monoclinic In6Te2Se3S (Cm) by PBE+D3(BJ) → mean interlayer spacing ⟨d⟩ 8.441 Å
cinnabar CdTe by PET-OMat-S (machine-learned potential) → cell volume per atom 32.3 A^3/atom [observed: CdTe (F-43m): volume = 34.01 Å³/atom (diffraction)]